DFT results

MgGe2Sb2 (space group Cmcm) / r²SCAN+rVV10 / formation energy: 0.03 eV per atom
Zr2SiSb3 (space group P-4m2) / DFT-r2SCAN / net magnetic moment: 0.00 μB per atom
tetragonal KMgBi (space group P4/nmm) / Boltzmann equation in r²SCAN / share of the lattice thermal conductivity that is tunnelling between modes at 300 K by the Boltzmann equation in r2SCAN: 1.57 % / ratio of the best direction's lattice thermal conductivity to the worst's at 300 K by the Boltzmann equation in r2SCAN: 3.64 / lattice thermal conductivity in its worst direction at 300 K by the Boltzmann equation in r2SCAN: 1.01 W/(m K) / mean width of the phonons, as a share of their frequency, in r2SCAN at 300 K: 1.6 % / mean lattice thermal conductivity at 300 K by the Boltzmann equation in r2SCAN: 2.80 W/(m K) [expt.: thermal conductivity 3.4 W/(m K) (single crystal, in the basal plane, 300 K, steady-state heater and sink)]
rhombohedral Cu₃ScSe₃ (space group R3̄) / DFT-r2SCAN / electronic permittivity by r2SCAN: 11.97
Ti3Pt2Zn (space group P-3m1) / DFT-r2SCAN / formation energy: -0.78 eV per atom
(201̄)-oriented monoclinic Ba₃Ge₂N₂ surface (space group P2₁/m) / DFT-r2SCAN / surface energy: 0.55 J/m²
orthorhombic Ba₂Ir₅B₄ (space group Fmmm) / isotropic Eliashberg theory in PBEsol / superconducting temperature by isotropic Eliashberg theory: 2.7 K
(101̄0)-oriented hexagonal BiInO₂ surface (space group P6₃/mmc) / r²SCAN+rVV10 / surface energy: 0.90 J/m²
orthorhombic Ba₂MnTiO₅ (space group Ima2) / r²SCANh / net magnetic moment: 0.00 μB per atom
tetragonal Ba₂Fe₂As₄O₁₁ (space group I4/mcm), gap: HSE06, wavelength: 589, thickness: 500 / r²SCAN+U with independent particles and HSE06's gap, at 589 nm / refractive index at 589 nm, if that lies below the direct gap: 2.00 / birefringence at 589 nm, if that lies below the direct gap: 0.016
cubic CaHg₂Cd (space group Fm3̄m) / r²SCAN+rVV10 / shear modulus: 15 GPa / Young's modulus: 40 GPa
tetragonal NaMnAs (space group P4/nmm) / DFT-r2SCAN / largest atomic moment: 3.96 μB / magnetisation: 0.00 T / lead of parallel spins over the best other order: -461 meV per magnetic atom [expt.: ordered moment 4 μB (tetragonal Cu2Sb-type, powder, for Mn, neutron diffraction)]